DFT results

Formula	Space group	Case	Method	Remark	Result	measured
ferroelectric NaNO2	-	+1.5% shear strain between [010] and [100]	PBEsol	-	longitudinal speed of sound in a polycrystal 4.409 km/s; transverse speed of sound in a polycrystal 2.310 km/s; elastic Debye temperature 325.3 K	unstrained NaNO2 (Imm2): Debye temperature 302 K (single crystal, calorimetric, specific heat below about 4 K)
trigonal Hf2NbCN2	P-3m1	-	r2SCAN	-	volume 12 Å³/atom	-
rock-salt NaF	Fm-3m	-	PBEsol	-	volume 12 Å³/atom	volume 12.44 Å³/atom (303 K, diffraction)
tetragonal Ta2RhAl5	P4/mmm	-	PET-OMat-S (machine-learned potential)	-	energy of formation -0.3 eV/atom	-
tetragonal ZrH2	-	-	PBEsol	-	phonon-limited resistivity at 300 K 13 μΩ cm	-
rhombohedral ordered AlP0.5As0.5	R-3m	-	PBEsol	-	elastic Debye temperature 456.7 K	-
tetragonal RuAl2	I4/mmm	-	r2SCAN	-	volume 14 Å³/atom	-
1T-SnS2	-	-1% biaxial strain in the (0001) plane	PBE+D3(BJ)	-	hole mass (harmonic mean over directions) 0.840 m_e; shear modulus (Hill average) 23.53 GPa; Young's modulus (Hill average) 58.48 GPa; elastic constant C11 134.9 GPa; elastic constant C12 35.94 GPa	-
3R-CuAlO2	-	at 6 GPa	PET-OMAD-S (machine-learned potential)	without LO-TO splitting	top optical phonon 774 cm-1	CuAlO2 (rhombohedral delafossite, R-3m) at ambient pressure: highest zone-centre phonon 767.2 cm⁻¹ (Raman spectroscopy)
InScAl2N4	R-3m	-	PET-MAD-S 1.6 (machine-learned potential)	-	energy of formation -1.2 eV/atom	-
Li2CN2	I4/mmm	-	r2SCAN	-	mean electron mass 0.73 m_e	-
cubic ordered LiI0.75Br0.25	Pm-3m	-	r2SCAN	-	hole mass (harmonic mean over directions) 0.847 m_e	-